Simulation summary

- trigonal Ca3P2 (space group #164): PET-MAD-S 1.6 (machine-learned potential) volume 26.5 Å³/atom
- monoclinic NbSi4W (space group #11): MACE-MPA-0 (machine-learned potential) volume 14.0 Å³/atom
- tetragonal LuNaSSe (space group #109), +0.5% [110] uniaxial strain: GGA-PBE volume 23.1 Å³/atom
- cubic LuO3Y (space group #221): GGA-PBEsol volume 14.4 Å³/atom
- orthorhombic B6Mg2Y (space group #65): GGA-PBEsol volume 10.3 Å³/atom
- Sc2InGaO6 (space group R3): MACE-MPA-0 (machine-learned potential) volume 11.8 Å³/atom
- orthorhombic BNi (space group #62): GGA-PBEsol volume 7.9 Å³/atom; vs expt.: BNi (Cmcm): volume = 8.02 Å³/atom (diffraction)
- monoclinic IrPtSi (space group #6): GGA-PBEsol volume 14.3 Å³/atom